Computed values

Nb$_3$Zr$_5$N$_8$ (Im$\bar{3}$m) / DFT (PBEsol) / bulk elastic modulus 292 GPa
Sc4Zr2Cu8Be12Zn3 (I4/mmm) / DFT-LDA / bulk elastic modulus 133 GPa
KTh$_2$As$_3$O$_{12}$ (C2/c) / r2SCAN meta-GGA / bulk elastic modulus 80 GPa
BaTe$_2$O$_6$ (Cmcm) / r2SCAN meta-GGA / bulk elastic modulus 87 GPa; vs lab value: bulk modulus 88 GPa (synchrotron X-ray diffraction in a diamond-anvil cell)
K2S2 (Cmce) / r2SCAN+rVV10 / bulk elastic modulus 18 GPa
GeNb2O6 (C2/c) / DFT (PBEsol) / bulk elastic modulus 116 GPa
CaLaPb6 (Fm-3m) / r2SCAN meta-GGA / bulk elastic modulus 47 GPa
Be$_2$MgTe$_3$ (Cmc2$_1$) / r2SCAN+rVV10 / bulk elastic modulus 52 GPa
OsHf$_2$Si$_2$ (P4/mbm) / r2SCAN meta-GGA / bulk elastic modulus 201 GPa
AlMgYGeO$_6$ (P2$_1$/c) / r2SCAN meta-GGA / bulk elastic modulus 126 GPa
Ac4Ni3Ir (Pmm2) / r2SCAN meta-GGA / bulk elastic modulus 53 GPa
SnSi2O5 (P21/c) / r2SCAN meta-GGA / bulk elastic modulus 41 GPa
Ga$_3$Co$_4$Ta (Pmmn) / r2SCAN meta-GGA / bulk elastic modulus 196 GPa
GaCsTeS (C2/c) / r2SCAN meta-GGA / bulk elastic modulus 20 GPa
Sr$_3$NaSiS$_3$ (Pban) / r2SCAN meta-GGA / bulk elastic modulus 43 GPa
FeMnTaSi (F$\bar{4}$3m) / r2SCAN meta-GGA / bulk elastic modulus 271 GPa